First-principles data

Sn3GeO4 in C2/m, at 6 GPa by rev-vdW-DF2 -> V/N 15.1 Å³ per atom
Mo2NbS3Se3 in P3m1 by optB88-vdW -> V/N 20.2 Å³ per atom
ZnCdS2 in P-4m2 by PET-OMAD-S (machine-learned potential) -> V/N 21.8 Å³ per atom
bcc Fe in Im-3m, +2.25% uniaxial strain along [110] by LDA -> V/N 10.5 Å³ per atom [expt.: unstrained Fe (Im-3m): volume = 11.84 Å³/atom (diffraction)]